| Compound | Space group | Case | Theory | Volume [Å³ per atom] | expt. |
|---|---|---|---|---|---|
| SnF4 | C2/c | - | rVV10 | 11.7 | SnF4 (I4/mmm): volume 13.01 Å³/atom (diffraction) |
| TiSn2Te6 | R-3 | R-3 order with 33% unlike pairs | rev-vdW-DF2 | 30.2 | - |